Formula; Symmetry; System; Functional; Remark; Result; observed
AsB₃O₆; C2, monoclinic; -; DFT (LDA); -; lowest optical-branch frequency at the BZ center (negative for an imaginary mode) 140.4 1/cm; -
AgAs₃; Pm-3m, cubic; -; PET-MAD-S 1.6 (machine-learned potential); -; volume 19.1 Å³ per atom; -
MoFeP₂; P-3m1, trigonal; -; MACE-MPA-0 (machine-learned potential); -; B_0 219 GPa; -
BeCd₂Te₃; P3m1, trigonal; -; PET-OMat-S (machine-learned potential); without LO-TO splitting; top zone-centre optical mode 452 1/cm; -
Mg₄GeSiO₈; F-43m, cubic; -; MACE-MPA-0+D3(BJ) (machine-learned potential); -; "polycrystalline shear modulus in the Voigt-Reuss-Hill approximation 105.7 GPa; VRH Young's modulus 261.1 GPa; second-order elastic constant C11 286.8 GPa; second-order elastic constant C12 103.1 GPa; second-order elastic constant C44 116.1 GPa; Poisson's ratio (Voigt–Reuss–Hill average) 0.235"; -
Li₉Si₄; P6₃/mmc, hexagonal; -; DFT-PBE; -; volume 15.1 Å³ per atom; -
Ga₂Al₂PAs₃; Amm2, orthorhombic; -; DFT-PBEsol; -; lowest optical-branch frequency at the BZ center (negative for an imaginary mode) 58.43 1/cm; -
Li₃SrInTe₄; P-43m, cubic; -; SevenNet-0+D3(BJ) (machine-learned potential); -; lowest optical-branch frequency at the BZ center (negative for an imaginary mode) 38.26 1/cm; -
TaNbAsP; Pmm2, orthorhombic; (001) in-plane biaxial strain of +0.75%; DFT-PBE; -; volume 16.9 Å³ per atom; -
NbCrSe₂; P-6m2, hexagonal; ε_biax = +2% in the (10-10) plane, all other strains zero; RPBE; not the ground state; "density of electronic states g(E) within roughly 0.2 eV on either side of the Fermi level 0.419 states/eV per atom; mean magnitude of the group velocity on the Fermi surface 3.185 10⁵ m/s; spin polarization around the Fermi energy 35.93 %; largest local magnetic moment (spin contribution) 3.787 μB"; -
KNiPS₄; P4₂/mnm, tetragonal; -; HSEsol; -; calculated lowest direct bandgap 2.924 eV; -
PtPdNi₂Si₄; Pm, monoclinic; (100) in-plane biaxial strain of +2%; PW91; -; density of electronic states g(E) within roughly 0.2 eV on either side of the Fermi level 0.299 states/eV per atom; -
Al3NP2; P3m1; -3% biaxial strain in the (0001) plane; DFT-PBE; -; strain along the (0001) plane normal 1.492 %; -
BiSbO₄; Cmmm, orthorhombic; -; DFT-PBE; -; longest center-to-vertex distance in the Sb coordination polyhedron 2.100 Å; -
C₃Si; P3m1, trigonal; shear strain of +3.6% between the [0001] and [1-100] directions; DFT (LDA); -; calculated band gap 1.05 eV; -
BeBrCl; Ima2, orthorhombic; uniaxially strained by -1% along [001]; GLLB-SC; -; calculated band gap 9.40 eV; -
NaNbS₂; P6₃/mmc, hexagonal; (10-10) in-plane biaxial strain of -1.5%; HSE06@PBE; -; calculated band gap 1.03 eV; -
Ga₂ScInO₆; R3, rhombohedral; (0001) in-plane biaxial strain of -2%; DFT (LDA); -; calculated band gap 2.92 eV; -
CoVAsP; P3m1, trigonal; at 1.5 GPa; DFT-PBEsol; -; "density of electronic states g(E) within roughly 0.2 eV on either side of the Fermi level 0.675 states/eV per atom; mean magnitude of the group velocity on the Fermi surface 3.092 10⁵ m/s"; -
Ni3ZnB; Pm-3m; -; DFT (LDA); -; formation energy per atom -0.16 eV/atom; -
BeSO4; I-4; -; MACE-MPA-0 (machine-learned potential); -; volume 12.4 Å³ per atom; volume = 11.59 Å³/atom (diffraction)
3R-MoSSe; R3m; -; optB88-vdW; -; calculated lowest direct bandgap 1.509 eV; -
PdNi₃; C2/m, monoclinic; uniaxially strained by +2.4% along [001]; DFT-PBE; -; "lattice parameter a 8.099 Å; lattice constant b 3.617 Å; c-axis lattice parameter 7.480 Å; density 9.630 g/cm^3; avg. NN distance r_NN 2.506 Å; shortest Pd–X distance (X in the first shell) 2.548 Å"; -
CoCuMo₂; P4/mmm, tetragonal; -; DFT-PBEsol; doubtful; "isotropically averaged Drude plasma energy 6.339 eV; ab-plane unscreened plasma frequency 7.132 eV"; -